Q: What does revPBE give for Ni2Ge (P63/mmc)?
A: The cell volume per atom is 12.3 A^3/atom.

Q: What does GFN1-xTB (tight binding) give for hexagonal titanium molybdenum tungsten selenide Ti3Mo2WSe12 (P-62m, hexagonal) (remark: doubtful: it relaxed to a cell whose proportions differ from the given one's by over 8%)?
A: The cell volume per atom is 19.4 A^3/atom.

Task: estimate the MACE-MPA-0 (machine-learned potential) result for orthorhombic ScZrCo2In intermetallic (Cmmm, orthorhombic).
Answer: cell volume per atom 17.1 A^3/atom

Task: estimate the MEAM (force field) result for tetragonal Fe2CoNi2 intermetallic (I4mm, tetragonal).
Answer: cell volume per atom 11.4 A^3/atom

Task: estimate the Tersoff (force field) result for wurtzite GaAs (P63mc).
Answer: cell volume per atom 22.6 A^3/atom
When GaAs (F-43m) is measured, the volume is 22.59 Å³/atom (diffraction).

Q: What does PET-OMat-S (machine-learned potential) give for MoRe (R-3m)?
A: The cell volume per atom is 15.5 A^3/atom.

Q: What does r2SCAN give for orthorhombic hafnium zirconium titanium nitride HfZrTiN3 (Imm2, orthorhombic)?
A: The cell volume per atom is 11.1 A^3/atom.

Task: estimate the SevenNet-l3i5 (machine-learned potential) result for trigonal V2Mn intermetallic (P-3m1, trigonal).
Answer: cell volume per atom 12.6 A^3/atom